When AgSb (P4/mmm) is calculated with PBE, the bulk modulus K is 67 GPa.

We ran RPBE on a (10-10)-oriented slab of Li₃LaBi₂ (about 12 Å thick, with In for the outermost Li) and found that its D(E) averaged from about 0.2 eV below to about 0.2 eV above E_F is 0.362 states/eV per atom.

We ran LDA on a sheet of WTe2 (Pmn21) (3 layers) and found that its D(E) averaged from about 0.2 eV below to about 0.2 eV above E_F is 0.213 states/eV per atom.

We ran PBE on an isolated sheet of ZrTiSn₂Se₈ (P2/m) (1 layer) and found that its WF is 5.59 eV.

We ran PBEsol on SnGe₄SeTe₄ (R3m) and found that its unit-cell edge length a is 4.170 angstrom, its cell parameter along the c axis is 52.37 angstrom, its density is 6.308 g/cm3, its mean nearest-neighbour distance is 2.837 angstrom and its shortest interatomic distance is 2.833 angstrom.

As measured, bulk AlP (cubic, F-43m) has a smallest direct gap of 3.6 eV (4.2 K, at Γ point). When the zinc blende aluminum phosphide (110) surface (F-43m) (5.8 Å film) is calculated with HSE06, the calculated smallest valence-to-conduction band gap at the same k-point is 1.235 eV.

When 1T-titanium diselenide is calculated with PBE+D2, the ΔH_f is -1.13 eV atom⁻¹.

We ran r2SCAN on the (11-20) surface of TaNbP2 (P-6m2) (5.0 Å film) and found that its D(E) averaged from about 0.2 eV below to about 0.2 eV above E_F is 0.879 states/eV per atom.

We ran PBE on PdPtSe₄ (P2₁/c) and found that its D(E) averaged from about 0.4 eV below to about 0.4 eV above E_F is 0.583 states/eV per atom.

We ran vdW-DF-C09 on Ta₄NbC₅ (C2/m) (remark: doubtful: it includes the strain energy of another functional's geometry) and found that its ΔH_f is -0.74 eV atom⁻¹.

When the (11-20) surface of GaAlAs2 (P3m1) (8.0 Å film) is calculated with r²SCAN+D4, the electron affinity is 3.80 eV.

When a sheet of BiSbTe3 (R3m) (1 layer) is calculated with HSE06 (remark: doubtful), the valence band maximum below the vacuum level is 5.43 eV.

When Ag₈S₃O (F-43m) is calculated with PBE, the mean atomic volume is 24.7 Å³ per atom.

We ran PET-OMat-S (machine-learned potential) on HfSnSe₂Te₂ (Pm) (remark: doubtful: it includes the strain energy of another functional's geometry) and found that its ΔH_f is -0.62 eV atom⁻¹.

We ran PBEsol on the (11-20) surface of WC-type NbN (P-6m2) (5.9 Å film) and found that its surface energy σ is 3.19 J/m^2.

When Ta2CuAl (Pmmm) is calculated with PBEsol, the v_t (polycrystal) is 2.425 km s⁻¹ and the Debye temperature (elastic) is 325.3 K.

We ran r2SCAN on the (010) surface of Nb2O5 (Pmmn) (12.8 Å film) and found that its surface energy σ is 0.79 J/m^2.

As measured, SrO (Fm-3m) has a band gap of 5.7 eV. When rock salt strontium oxide is calculated with rSCAN, the calculated widest DOS gap near the Fermi level E_F is 3.734 eV and the calculated energy gap between occupied and unoccupied states is 3.734 eV.

When CsCaBr₃ (cesium calcium bromide) (P6₃/mmc) is calculated with r²SCAN+D3(BJ), the calculated smallest valence-to-conduction band gap at the same k-point is 4.819 eV.

When the TaWO₄ (100) surface (Cmmm) (7.0 Å film) is calculated with PBEsol, the WF is 5.00 eV.

We ran PBEsol on arsenic on a lattice site (As_Sn) in diamond cubic tin (1 in 32) (remark: doubtful) and found that its D(E) averaged from about 0.4 eV below to about 0.4 eV above E_F is 0.141 states/eV per atom.

We ran PBEsol+D3(BJ) on MgZnIn4S8 (F-43m) and found that its ΔH_f is -0.87 eV atom⁻¹.

When the Sn₂AsI (11-20) surface (R-3m) (6.4 Å film) is calculated with LDA, the WF is 4.56 eV.

When a sheet of GeCrTe3 (R-3) (1 layer) is calculated with rev-vdW-DF2, the cleavage energy E_cl is 0.32 J/m^2.

When a cadmium-on-magnesium substitution (Cd_Mg) in Mg₃NH₃ (Pm-3m) (1 in 12) is calculated with WC (remark: doubtful: it includes the strain energy of another functional's geometry), the substitution energy E_sub is 2.18 eV.

We ran r2SCAN on an isolated sheet of PtPdSe₂Te₂ and found that its average electron effective mass is 0.74 m0.

We ran PBE on TiTaSi4 (C2) and found that its D(E) averaged from about 0.4 eV below to about 0.4 eV above E_F is 0.408 states/eV per atom.

When KRbMg₄As₂S₂ (C222) is calculated with PBE (remark: doubtful), the mean clamped-ion dielectric constant is 5.582 and the direction-averaged n(0) is 2.362.

We ran LDA on Si6GeC5 (P31m) and found that its calculated widest DOS gap near the Fermi level E_F is 1.488 eV and its calculated energy gap between occupied and unoccupied states is 1.488 eV.

We ran PBE on a niobium-on-hafnium substitution (Nb_Hf) in AgHf₂Sb₃ (P-4m2) (1 in 8) (remark: doubtful: it includes the strain energy of another functional's geometry) and found that its substitution energy E_sub is 0.72 eV.

We ran HSE06 on the (100) surface of In2Al3P5 (Imm2) (4.0 Å film) and found that its electron affinity is 3.57 eV.

We ran PBE+rVV10L on NbCrP (Pnma) and found that its D(E) averaged from about 0.4 eV below to about 0.4 eV above E_F is 0.779 states/eV per atom, its degree of spin polarisation around E_F is 17.94 % and its largest atomic spin magnetic moment is 1.405 μB.